When Ba2SrP2O6 [C2/m] (on the lattice of Ba2SrB2O6) is calculated with DFT-PBEsol (remark: without LO-TO splitting), the highest Γ-point phonon frequency is 948 cm-1.

We ran PET-OMat-S+D3(BJ) (machine-learned potential) on AsSeBr [R3m] (remark: without LO-TO splitting) and found that its highest Γ-point phonon frequency is 262 cm-1.

We ran SevenNet-0 (machine-learned potential) on LuScN2 [C2/m] (remark: without LO-TO splitting) and found that its highest Γ-point phonon frequency is 642 cm-1.

We ran DFT-HSE06 on Ag2CO3 [P21/m] (remark: without LO-TO splitting) and found that its highest Γ-point phonon frequency is 1561 cm-1.

We ran DFT-PBEsol on ZrTa3C4 [I4/mmm] (remark: without LO-TO splitting) and found that its highest Γ-point phonon frequency is 656 cm-1.

We ran DFT-r2SCAN on ordered PtI0.5Br1.5 [P1] (remark: without LO-TO splitting) and found that its highest Γ-point phonon frequency is 236 cm-1.

When K4H2ClBr [P2/m] (-1.5% biaxial strain in the (001) plane) is calculated with PET-OMat-S (machine-learned potential) (remark: without LO-TO splitting), the highest Γ-point phonon frequency is 596 cm-1.

We ran MACE-MPA-0 (machine-learned potential) on Ti2Te [P63/mmc] (remark: without LO-TO splitting) and found that its highest Γ-point phonon frequency is 240 cm-1.

We ran DFT-PBEsol on NaBiS2 [R3m] (remark: without LO-TO splitting) and found that its highest Γ-point phonon frequency is 256 cm-1.

When NbAs [I41md] is calculated with PET-MAD-S 1.6 (machine-learned potential) (remark: without LO-TO splitting), the highest Γ-point phonon frequency is 270 cm-1. Experimentally, it has a highest zone-centre phonon of 268.2 cm⁻¹ (non-centrosymmetric body-centred tetragonal (NbAs type), single crystal, 300 K, polarized micro-Raman).

We ran PET-OMAD-S+D3(BJ) (machine-learned potential) on SnH3Cl [Cmc21] (under 4 GPa pressure) (remark: without LO-TO splitting) and found that its highest Γ-point phonon frequency is 1963 cm-1.

We ran rVV10 on CsPN2 [Fd-3m] (remark: without LO-TO splitting) and found that its highest Γ-point phonon frequency is 1113 cm-1.

When rocksalt InAs [Fm-3m] (under uniaxial strain of -4.5% in the [110] direction, other dimensions fixed) is calculated with HISS (remark: without LO-TO splitting), the highest Γ-point phonon frequency is 148 cm-1. Experimentally, unstrained InAs (zinc blende, F-43m) has a highest zone-centre phonon of 217.3 cm⁻¹ (300 K, Raman).

When Ni3S [Cmcm] is calculated with PET-OMat-S (machine-learned potential) (remark: without LO-TO splitting), the highest Γ-point phonon frequency is 423 cm-1.

We ran DFT-PBEsol on AlB2As3 [I-4m2] (remark: without LO-TO splitting) and found that its highest Γ-point phonon frequency is 648 cm-1.

When SrSnSeO6 [P312] (on the lattice of SrSnTeO6) is calculated with vdW-DF2 (remark: without LO-TO splitting), the highest Γ-point phonon frequency is 576 cm-1.